First-principles data

r²SCAN gives rhombohedral ordered Cd0.5Zn0.5SiO3 (space group #146) an atomic volume of 9.8 Å³ per atom.

PET-MAD-S 1.6 (machine-learned potential) predicts that cubic ordered Sc0.25In0.75N (space group #221) (uniaxial strain ∥ [111]: +1.2%) has an atomic volume of 12.4 Å³ per atom.

SevenNet-0 (machine-learned potential) predicts that YZn2 (space group P63/mmc) has an atomic volume of 19.4 Å³ per atom.

PBEsol predicts that MoSi2-type Au2Al (uniaxial strain ∥ [001]: -3%) has an atomic volume of 16.1 Å³ per atom.

In experiments on LaAlO3 (Pm-3m), the volume is 11.08 Å³/atom (diffraction). r2SCAN+rVV10 predicts that orthorhombic LaAlO3 (space group #74) has an atomic volume of 10.8 Å³ per atom.

In the lab, ZrO2 (P21/c) shows a volume of 11.88 Å³/atom (diffraction). PET-OMat-S (machine-learned potential) gives tetragonal ZrO2 (space group #87) an atomic volume of 14.9 Å³ per atom.

r²SCAN gives monoclinic ordered W0.5Mo0.5O3 (space group #4) (biaxially strained by -3% in the (001) plane) an atomic volume of 13.6 Å³ per atom.

Experiment gives Ba2CaMoO6 (Fm-3m) a volume of 14.71 Å³/atom (diffraction). vdW-DF-C09 predicts that tetragonal Ba2CaMoO6 (space group #87) has an atomic volume of 14.6 Å³ per atom.

MACE-MPA-0 (machine-learned potential) predicts that GeSc2TiO6 (space group R3) has an atomic volume of 12.2 Å³ per atom.

PBEsol predicts that hexagonal CaHgGeSe3 (space group #174) has an atomic volume of 29.8 Å³ per atom.

PBE gives W2MoSi6 (space group C222) (+2.4% uniaxial strain along [100]) an atomic volume of 13.8 Å³ per atom.

PBEsol gives C14 HfFe2 (space group #194) an atomic volume of 13.5 Å³ per atom.